Computed values

Q: What does r2SCAN meta-GGA give for CaSrNF (R3m)?
A: The formation energy per atom is -2.09 eV per atom.

Q: What does HISS give for CaGeO3 perovskite (Pnma) (-0.75% biaxial strain in the (100) plane)?
A: The calculated electronic band gap is 4.98 eV.

Q: What does DFT-LDA give for 1T-VSe2?
A: The electronic DOS in a window of about ±0.2 eV centered on the Fermi energy is 0.747 states/eV per atom, the mean Fermi velocity ⟨v_F⟩ is 3.257 10⁵ m/s, the maximum atom-resolved spin moment is 0.000 μ_B and the spin polarization near E_F is 0.88 %.

Task: estimate the r2SCAN meta-GGA result for MgCdZn3Se5 (R3m).
Answer: atomic volume 24.6 Å3/atom

Q: What does LAK give for L12 Fe3Ge (+1.6% biaxial strain in the (001) plane, other dimensions held)?
A: The electronic DOS in a window of about ±0.2 eV centered on the Fermi energy is 0.358 states/eV per atom, the mean Fermi velocity ⟨v_F⟩ is 6.119 10⁵ m/s, the spin polarization near E_F is -7.14 % and the maximum atom-resolved spin moment is 2.844 μ_B.
In the lab, unstrained Fe3Ge (Pm-3m) shows an ordered moment of 2.2 μB (for Fe, by magnetisation measurements).

Q: What does GGA-PBEsol give for RbLiMg3O4 (Cm)?
A: The conduction-band effective mass is 0.36 mₑ.

Q: What does HISS+SOC give for Rb2Na2HfS4 (C222) (remark: without LO-TO splitting)?
A: The highest Γ-point phonon frequency is 388 cm-1.

Task: estimate the HSEsol result for YNiB2 (Amm2) (+1.5% uniaxial strain along [100]).
Answer: atomic volume 13.4 Å3/atom

Q: What does HISS give for Ti6IrBi (Pm-3) (+1.5% biaxial strain in the (001) plane, other dimensions held)?
A: The energy relative to the unstrained structure is 8.752 meV per atom and the avg. in-plane stress (+ = tension) is 5.360 GPa.

Task: estimate the PET-OMat-S (machine-learned potential) result for Mo2BGa (P63/mmc) (remark: without LO-TO splitting).
Answer: highest Γ-point phonon frequency 652 cm-1

Task: estimate the r²SCAN+SOC result for cubic ZrO2 (Fm-3m).
Answer: calculated lowest direct band-gap energy E_dir 4.274 eV
When ZrO2 (monoclinic, P21/c) is measured, the smallest direct gap is 5.3 eV (electron energy loss spectroscopy).

Task: estimate the HSE06 hybrid DFT result for WAs2 (P6422).
Answer: electronic DOS in a window of about ±0.2 eV centered on the Fermi energy 0.383 states/eV per atom

Q: What does MS2 give for AgTl2AlF6 (Fm-3m) (remark: doubtful: it includes the strain energy of another functional's geometry)?
A: The formation energy per atom is -2.20 eV per atom.

Q: What does optB86b-vdW give for BeCu2SnTe4 (I-4)?
A: The calculated electronic band gap is 0.00 eV.

Q: What does HSE06+BSE give for NaLiCdI4 (P2/m)?
A: The n(589 nm) with excitonic effects is 2.238.

Q: What does PET-OMAD-S (machine-learned potential) give for LuWO4 (P2/c) (at 15 GPa)?
A: The lowest Γ-point phonon frequency excluding acoustic modes (imaginary reported as negative) is 18.33 cm-1.

Q: What does HSE06 hybrid DFT give for Mg3CdS3Se (Cm)?
A: The atomic volume is 24.2 Å3/atom.

Q: What does SevenNet-0 (machine-learned potential) give for RhIn2 (I4/mcm)?
A: The G_H is 24.34 GPa, the modulus of elasticity (Hill average) is 67.42 GPa, the elastic tensor component C11 is 144.7 GPa, the elastic tensor component C12 is 86.81 GPa, the elastic tensor component C13 is 75.65 GPa and the elastic tensor component C33 is 121.8 GPa.

Task: estimate the MACE-MPA-0 (machine-learned potential) result for RuPd5 (P-62m) (-1.5% uniaxial strain along [11-20]) (remark: without LO-TO splitting).
Answer: highest Γ-point phonon frequency 177 cm-1

Task: estimate the PET-OMat-S (machine-learned potential) result for Zn2STe (R3m) (+5.4% shear strain between [0001] and [1-100]).
Answer: energy relative to the unstrained structure 4.999 meV per atom and τ_shear 1.223 GPa

Q: What does r2SCAN meta-GGA give for Ga2BAs2Sb (Imm2) (remark: without LO-TO splitting)?
A: The highest Γ-point phonon frequency is 589 cm-1.

Q: What does GGA-PBEsol give for CdZn3Se4 (P-4m2) (+1.5% biaxial strain in the (110) plane, other dimensions held)?
A: The lowest Γ-point phonon frequency excluding acoustic modes (imaginary reported as negative) is 45.62 cm-1.

Q: What does r2SCAN meta-GGA give for Na2RaSnSe4 (I-42m)?
A: The average high-frequency dielectric constant is 4.726, the mean long-wavelength refractive index is 2.174 and the refractive index difference n_e − n_o is 0.021.

Q: What does r2SCAN meta-GGA give for AgH3NI (P21/m)?
A: The formation energy per atom is -0.40 eV per atom.